DFT results

According to LDA, Ca3AsSb [Pmm2] (+2% biaxial strain in the (001) plane) (remark: doubtful) has a harmonic average of the effective mass of holes over crystal directions of 0.693 m₀.
According to HSE03, ordered HfGe0.5Si0.5O4 [Cmm2] has a computed minimum direct band gap of 4.320 eV.
According to PBE, ordered Hg0.5Zn0.5S0.5Se0.5 [P3m1] has a cell volume per atom of 25.2 Å^3/atom.
According to SevenNet-0 (machine-learned potential), ordered In0.5GaAl0.5O3 [R3] (uniaxial [1-100] strain of -2.25%) has a strain energy per atom of 3.810 meV atom⁻¹ and a uniaxial stress (tension positive) of -5.207 GPa.
At the r2SCAN level, NiAg11Sn3Sb [Pm] shows a cell parameter a of 5.154 angstrom, a unit cell dimension b of 4.747 angstrom, a c lattice constant of 12.08 angstrom, a volumetric mass density of 9.682 g cm⁻³, an average nearest-neighbor distance of 2.855 angstrom and an interaxial angle β in the conventional cell of 90.80 °.
At the mBJ level, Sn3PbS4 [Pm-3m] (in the unit cell of Sn3PbSe4) shows a computed E_gap of 0.28 eV.
According to LDA (VWN), Ga2AlN3 [P3m1] has a CBM effective mass of 0.22 m₀.
At the LDA level, PtBiSb [R3] shows a N(E) within ~0.4 eV of EF of 0.296 states/eV per atom.
According to PBE, CoNiAl2 [Cmcm] ((001) in-plane biaxial strain of +1%) has a net magnetic moment μ of 0.12 Bohr magnetons per atom.
At the PBE level, Co4Al3Fe [P4/mmm] ((100) in-plane biaxial strain of +3%) shows a largest local magnetic moment (spin contribution) of 2.797 μ_B, a strain energy per atom of 15.02 meV atom⁻¹ and an average in-plane stress (tensile positive) of 7.365 GPa.
At the PBEsol level, MoRu [P-6m2] shows a cell volume per atom of 14.3 Å^3/atom.
According to PBE, Ag3Hg3Sn2 [Pmm2] has a cell volume per atom of 21.9 Å^3/atom.
According to MACE-MPA-0 (machine-learned potential), TaTiSi [F-43m] (remark: without LO-TO splitting) has a highest-frequency Γ mode without LO–TO splitting of 310 cm-1.
According to PBEsol, SnGeO4 [I41md] (-1.5% biaxial strain in the (001) plane) (remark: doubtful) has a total (electronic + ionic) dielectric constant of 14.8.
According to r2SCAN, tetragonal SrTiO3 [I4/mcm] (remark: without LO-TO splitting) has a highest-frequency Γ mode without LO–TO splitting of 835 cm-1. As measured, SrTiO3 (cubic perovskite, Pm-3m) has a highest zone-centre phonon of 546 cm⁻¹ (earlier experimental reports).
At the PBE0@PBE level, zinc-blende CdTe [F-43m] shows a computed minimum direct band gap of 1.878 eV. Experiment gives CdTe (F-43m) a band gap of 1.44 eV.
At the PBEsol level, CaPb2PSb [P3m1] shows an elastic stiffness c44 of 12.58 GPa.
According to MACE-MPA-0 (machine-learned potential), ordered Ba0.5Sr0.5ZrO3 [Pmm2] (uniaxial [001] strain of -1.2%) has a strain energy per atom of 1.448 meV atom⁻¹ and a uniaxial stress (tension positive) of -2.651 GPa.
According to SCAN, ordered RuGe0.75Si0.25 [R3] ((0001) in-plane biaxial strain of -2.25%) has a computed E_gap of 0.20 eV.
At the rev-vdW-DF2 level, molybdomenite (PbSeO3) (uniaxial [100] strain of +0.5%) shows a harmonic average of the effective mass of holes over crystal directions of 2.048 m₀, a strain energy per atom of 0.049 meV atom⁻¹ and a uniaxial stress (tension positive) of 0.314 GPa.
According to PBE, V2TaMoP4 [P-6m2] has a cell volume per atom of 14.3 Å^3/atom.
At the rev-vdW-DF2 level, CoBr2 [P-3m1] (in the unit cell of FeBr2) shows a net magnetic moment μ of 1.00 Bohr magnetons per atom.
At the PBEsol level, ordered In1.5Ga0.5O3 [R3] (under biaxial strain of -3% in the (0001) plane, other dimensions fixed) shows an average in-plane stress (tensile positive) of -15.89 GPa.
According to PBEsol, a sheet of PtSSe (-1% biaxial strain in its plane) (remark: doubtful) has an electron affinity χ of 4.80 eV.